Calculated properties

When LaTe [P63/mmc] is calculated with GGA-PBE, the atomic volume is 34.5 Å3/atom. Measurements on LaTe (Fm-3m) find a volume of 33.11 Å³/atom (diffraction). When LiRhIrAs [P4/nmm, tetragonal] is calculated with r²SCAN, the atomic volume is 12.8 Å3/atom.